DFT results

As measured, LuVO4 (I41/amd) has a volume of 12.80 Å³/atom (298 K, diffraction). According to hybrid DFT (HSE06), scheelite lutetium orthovanadate has a volume per atom of 11 A^3/atom. At the r2SCAN+SOC level, monoclinic NbMo₂Pt₂Si₆ (niobium molybdenum platinum silicide) (Cm) shows a volume per atom of 14 A^3/atom. At the DFT (r2SCAN) level, trigonal Pt₇Ag₂ intermetallic (P-31m) shows a volume per atom of 16 A^3/atom. At the DFT (r2SCAN) level, monoclinic Li₂CaBr₄ (lithium calcium bromide) (C2/m) shows a volume per atom of 29 A^3/atom. According to r2SCAN+SOC, hexagonal Mg₃CuAl₃Ge₂ (magnesium copper aluminum germanide) (P-62m) has a volume per atom of 17 A^3/atom. According to DFT (r2SCAN), monoclinic Mo₂AsS₂ (P2₁/m) has a volume per atom of 17 A^3/atom. According to BLYP, tetragonal ordered Ti₂Mo₀.₅W₀.₅P₂ (P4/m) has a volume per atom of 15 A^3/atom. At the DFT (r2SCAN) level, Co3SiGe (Cm) shows a volume per atom of 12 A^3/atom. According to SevenNet-l3i5 (machine-learned potential), rhombohedral BaPtGa₂ intermetallic (R-3m) has a volume per atom of 25 A^3/atom. At the DFT (PBEsol) level, hexagonal IrAl₃ intermetallic (P6₃/mmc) shows a volume per atom of 15 A^3/atom. According to PET-MAD-S 1.6 (machine-learned potential), trigonal ZnIr₂Sn₂ intermetallic (P-3m1) has a volume per atom of 18 A^3/atom. According to MACE-MPA-0 (machine-learned potential), orthorhombic MgZr₃Pt₂PdAl₂ (Amm2) has a volume per atom of 18 A^3/atom. At the r2SCAN+D3(BJ) level, SnPt3S8 (P-3m1) shows a volume per atom of 20 A^3/atom. According to DFT (PBEsol), trigonal Mg₂CdHf₃N₆ (magnesium cadmium hafnium nitride) (P31m) has a volume per atom of 13 A^3/atom. According to hybrid DFT (HSE06), orthorhombic ordered Ta₀.₅Nb₁.₅Ru (Amm2) has a volume per atom of 16 A^3/atom. According to r2SCAN-L, trigonal ordered Mg₂Si₀.₅Ge₀.₅O₄ (P3m1) has a volume per atom of 11 A^3/atom. According to PET-OMat-S (machine-learned potential), monoclinic Ca₄Cu₃NiSi₈ (calcium copper nickel silicide) (C2/m) has a volume per atom of 18 A^3/atom. According to PET-OMat-S+D3(BJ) (machine-learned potential), monoclinic Mg₅BeS₃Te₃ (Cm) has a volume per atom of 25 A^3/atom. At the DFT (r2SCAN) level, tetragonal La₂Sc₂Ge₂N (I4/mmm) shows a volume per atom of 22 A^3/atom. According to DFT (r2SCAN), Pb5SnSe6 (P2/m) has a volume per atom of 29 A^3/atom. At the hybrid DFT (HSE06) level, monoclinic ordered Zn₀.₄Cd₀.₂Hg₀.₄Se₀.₄Te₀.₆ (Cm) shows a volume per atom of 30 A^3/atom. At the DFT (r2SCAN) level, CsRbHg2 (P-1) shows a volume per atom of 46 A^3/atom. According to DFT (r2SCAN), orthorhombic Sc₂Se (scandium selenide) (Pnma) has a volume per atom of 20 A^3/atom. According to PET-OMat-S (machine-learned potential), tetragonal Pt₂CuGa intermetallic (P4/mmm) has a volume per atom of 14 A^3/atom.